Calculations on Cd₂AsI (space group R3m) with PET-OMat-S (machine-learned potential) yield a bulk modulus K of 18 GPa.
With GGA-PBE, we obtain for HfSiC2 (space group R3m) a static relative permittivity of 16.7.
With GGA-PBEsol, we obtain for the strontium hafnium titanium oxide Sr₂HfTiO₆ (space group C2/m) (remark: doubtful) a directionally averaged hole effective mass (harmonic mean) of 1.747 m_e.
With PET-OMAD-S (machine-learned potential), we obtain for the scandium aluminum nitride Sc₃AlN₄ (space group Pm3̄m) an arithmetic mean of the Voigt and Reuss shear moduli of 167.2 GPa, an E_Hill of 398.2 GPa, a C11 of 418.6 GPa, a C12 of 112.2 GPa, a C44 of 177.3 GPa and a polycrystalline Poisson's ratio ν (Hill average) of 0.190.
Measurements on unstrained Fe0.6Ni0.4 (alloy, Fm-3m) find an ordered moment of 2.44 μB (polycrystal, for Fe, 298 K, disordered, neutron scattering). With GGA-PBE, we obtain for Fe3Ni2 (space group P4/mmm) (-0.75% biaxial strain in the (100) plane) an average DOS within approximately ±0.2 eV of the Fermi level of 0.688 states/eV per atom, a near-E_F spin polarization of -37.66 %, a maximum atom-resolved spin moment of 2.621 μB, an E_strain of 1.742 meV atom⁻¹ and a half-trace of the in-plane stress tensor (compression negative) of -3.097 GPa.
With HSE06@PBE, we obtain for KAgN₂O₄ (space group Cm) a calculated lowest direct bandgap of 3.905 eV.
Calculations on intermetallic MgSc (space group R3̄m) with GGA-PBEsol yield a formation energy from the elements of 0.03 eV/atom.
With GGA-PBEsol, we obtain for the tin carbide Sn₅C₃ (space group P4̄3m) an arithmetic mean of the Voigt and Reuss shear moduli of 34.96 GPa, an E_Hill of 92.81 GPa, a C11 of 127.2 GPa, a C12 of 70.84 GPa, a C44 of 40.40 GPa and a polycrystalline Poisson's ratio ν (Hill average) of 0.327.
Calculations on the aluminum indium nitride Al₄InN₅ (space group R3̄m) with r²SCAN yield a density of 5.346 g/cm3, a mean nearest-neighbour (NN) spacing of 2.064 Å, a unit-cell parameter a of 2.941 Å, a unit cell dimension c of 36.41 Å and an average distance from the Al site to its 6 nearest neighbors of 2.050 Å.
With PBEsol+D3, we obtain for Sn₂S₃Se (space group P3m1) ((0001) biaxial strain, ε = -2.4%) a conduction-band effective mass of 0.31 m_e.
With GGA-PBEsol, we obtain for LaSc₂S₄Br (space group P4/mmm) (applied [001]–[100] shear of +4.5%) (remark: without LO-TO splitting) a highest-frequency Γ mode without LO–TO splitting of 314 cm^-1.
With PET-OMat-S (machine-learned potential), we obtain for the calcium bismuth lead nitride Ca₆BiPbN₂ (space group Fm3̄m) a bulk modulus K of 53 GPa.
With revPBE, we obtain for the niobium phosphide NbP (space group F4̄3m) (remark: doubtful: it includes the strain energy of another functional's geometry) a relative energy E_rel (reference: I41md structure) of 915.7 meV atom⁻¹.
Calculations on the yttrium aluminum nitride YAl₂N₃ (space group P3m1) with GGA-PBE yield a static relative permittivity of 11.9.
Calculations on ω-Ti ((112̄0) biaxial strain, ε = -1.6%) with GGA-PBE yield an average DOS within approximately ±0.2 eV of the Fermi level of 0.982 states/eV per atom, an E_strain of 6.217 meV atom⁻¹ and a half-trace of the in-plane stress tensor (compression negative) of -3.737 GPa.
With SevenNet-l3i5 (machine-learned potential), we obtain for the tantalum chromium ruthenium nitride TaCrRu₂N₄ (space group P3m1) a volume per atom of 10.3 Å³ per atom.
With GW (G₀W₀@PBE), we obtain for HfGeSi₂O₈ (space group C2/m) a calculated energy gap of 5.43 eV.
Calculations on Y2PF3 (space group Cmmm) with PET-MAD-S 1.6 (machine-learned potential) yield a bulk modulus K of 64 GPa.
With LDA, we obtain for intermetallic In₂Bi (space group P6/mmm) (remark: doubtful) an average DOS within approximately ±0.2 eV of the Fermi level of 0.431 states/eV per atom.
With PET-OMat-S (machine-learned potential), we obtain for the tin silicide SnSi₄ (space group R3m) (remark: without LO-TO splitting) a highest-frequency Γ mode without LO–TO splitting of 474 cm^-1.
As measured, unstrained NaSbTe2 (alloy, Fm-3m) has a band gap of 0.47 eV. With GGA-PBEsol, we obtain for NaSbTe₂ (space group R3̄m) (uniaxially strained by +3.6% along [0001]) a calculated energy gap of 0.71 eV.
Calculations on TaSn₃S₇Se (space group P3m1) with r2SCAN+rVV10 yield a formation energy from the elements of -0.69 eV/atom.
With PET-OMat-S (machine-learned potential), we obtain for the manganese ruthenium cobalt germanide Mn₂RuCoGe₂ (space group P6̄m2) (remark: without LO-TO splitting) a highest-frequency Γ mode without LO–TO splitting of 285 cm^-1.
Calculations on BaCaSn2O6 (space group P4/mmm) with GGA-PBE yield a formation energy from the elements of -2.10 eV/atom.
With GGA-PBEsol, we obtain for CaCH2O3Cl (space group C2/m) (+1% biaxial strain in the (001) plane) an E_strain of 0.816 meV atom⁻¹ and a half-trace of the in-plane stress tensor (compression negative) of 1.394 GPa.
In experiments on Sn (I41/amd), the volume is 27.05 Å³/atom (diffraction). With GGA-PBEsol, we obtain for Sn (space group P63/mmc) a volume per atom of 34.8 Å³ per atom.
When GaTe0.5Se0.5 (alloy, monoclinic, C2/m) is measured, the band gap is 1.8 eV (nanostructure, photoluminescence). With HSE06@PBE, we obtain for Ga₂TeSe (space group R3m) a calculated energy gap of 0.74 eV.
Calculations on marcasite-type RuP₂ (space group Pnnm) with GW (G₀W₀@PBE) yield a calculated lowest direct bandgap of 1.511 eV.
With HSE06@PBE, we obtain for the hafnium zirconium oxide HfZrO₄ (space group P4/mmm) a calculated lowest direct bandgap of 5.241 eV.
When ZrN (Fm-3m) is measured, the volume is 11.99 Å³/atom (diffraction). Calculations on rock-salt ZrN with MS2 yield a volume per atom of 11.9 Å³ per atom.
Calculations on L12 NbCo3 (space group Pm-3m) (at 7.5 GPa) with optB88-vdW yield a C44 of 183.1 GPa, a polycrystalline Poisson's ratio ν (Hill average) of 0.274, a polycrystalline longitudinal sound velocity of 6.974 km s⁻¹, a polycrystalline transverse sound velocity of 3.893 km s⁻¹ and a θ_D^el of 569.2 K.
With PBE+U, we obtain for the zirconium tungsten oxide ZrWO₅ (space group Pmc2₁) (remark: doubtful) a directionally averaged hole effective mass (harmonic mean) of 3.759 m_e.